DFT results

Formula; Space group; Case; Theory; Remark; Top optical phonon [cm⁻¹]; experimental value
AgGa4AlS8; P-42m, #111; -; DFT-HSE06; without LO-TO splitting; 445; -
SrLi2S2; P-3m1; -; vdW-DF3-opt2; without LO-TO splitting; 392; -
Co2Si; P-62m, #189; -; DFT-PBEsol; without LO-TO splitting; 517; -
Hg2SnSiAs4; I-4, #82; +1% biaxial strain parallel to (001); SG4; without LO-TO splitting; 360; -
Li2RaSiS4; I-42m, #121; -; DFT-PBEsol; without LO-TO splitting; 502; -
Ir5Pt3; P4/mmm, #123; pressure: 2.5 GPa; DFT-r2SCAN; without LO-TO splitting; 200; -
La2Co4AsP3; Amm2, #38; -; MACE-MPA-0 (machine-learned potential); without LO-TO splitting; 359; -
Zn2SeTe; R3m, #160; -; r²SCAN+rVV10; without LO-TO splitting; 238; -
SnGeSTe; Pm, #6; -1% biaxial strain parallel to (100); DFT-PBEsol; without LO-TO splitting; 222; -
GaAl2Sb3; C222_1, #20; -; DFT-r2SCAN; without LO-TO splitting; 335; -
TiSi2-type TiGe2; -; -; PET-MAD-S 1.6 (machine-learned potential); without LO-TO splitting; 308; -
Cd3ZnTe4; P-43m, #215; -; DFT-r2SCAN; without LO-TO splitting; 160; -
Fr2K2OI2; I4/mmm, #139; -; r²SCAN+D3(BJ)-ATM; without LO-TO splitting; 256; -
La2PdCuGe2; P-6m2; at 1.5 GPa; DFT-r2SCAN; without LO-TO splitting; 233; -
BaPb3S4; Cmmm, #65; ε_[010] = +1.6%, uniaxial; DFT-r2SCAN; without LO-TO splitting; 249; -
In3Ga2P2Sb3; C2, #5; -; MACE-MPA-0 (machine-learned potential); without LO-TO splitting; 321; -
TlMgGaI2Br4; C2, #5; at the lattice parameters of TlMgInI2Br4; DFT-PBEsol; without LO-TO splitting; 229; -
BaMg2Cu2; I4/mmm, #139; -; DFT-PBEsol; without LO-TO splitting; 249; -
Ir2Rh2Cu; Cm, #8; pressure: 20 GPa; DFT-HSE06; without LO-TO splitting; 264; -
YNiSb; P63/mmc; -; PET-OMat-S (machine-learned potential); without LO-TO splitting; 228; -
Ti2SiN; R3m; -; SevenNet-l3i5 (machine-learned potential); without LO-TO splitting; 480; -
MnFeSn2; Fm-3m, #225; -; HSE12s; without LO-TO splitting; 134; -
SnGeSi6; Pmm2, #25; -; SevenNet-0 (machine-learned potential); without LO-TO splitting; 420; -
PbCO2Cl; C2/m, #12; -; DFT-r2SCAN; without LO-TO splitting; 1651; -
H4NF; P-43m, #215; [110]–[001] shear strain: +3%; DFT-r2SCAN; without LO-TO splitting; 3192; unstrained H4NF (P63mc): highest zone-centre phonon = 2876 cm⁻¹ (powder, Raman spectroscopy)
Ba2HfS2Se2; I4/mmm, #139; -; DFT-PBEsol; without LO-TO splitting; 360; -
Mg6Ga2N; Fm-3m, #225; -; DFT-PBEsol; without LO-TO splitting; 481; -
TaPt5; C2/m; -; DFT-HSE06; without LO-TO splitting; 180; -
SrTiO3; P2_1/m, #11; -; DFT-r2SCAN; without LO-TO splitting; 842; SrTiO3 (cubic perovskite, Pm-3m): highest zone-centre phonon = 546 cm⁻¹ (earlier experimental reports)
LaPtIn3; I4mm, #107; +2% biaxial strain parallel to (001); DFT-PBEsol; without LO-TO splitting; 196; -
1T-HfSe2; P-3m1; at 1.5 GPa; r²SCAN+D3(BJ); without LO-TO splitting; 227; -
AgSn2Te3; Immm; +3% uniaxial strain along [010], other dimensions held; PET-MAD-S 1.6 (machine-learned potential); without LO-TO splitting; 111; -